crystal  symmetry  functional  formation energy per atom [eV per atom]  experimental value
Rh2Si  Pnma, No. 62  r2SCAN+rVV10  -0.8  -
rock salt TiC  -  r2SCAN+D4  -1.0  formation enthalpy = -184.1 kJ/mol (298.15 K, oxygen bomb calorimetry)
Na2Ti6O13  C2/m, No. 12  vdW-DF2  -3.2  formation enthalpy = -6320 kJ/mol (powder, 298.15 K, hydrofluoric acid solution calorimetry)
defect chalcopyrite HgGa2S4  -  rVV10  -0.6  -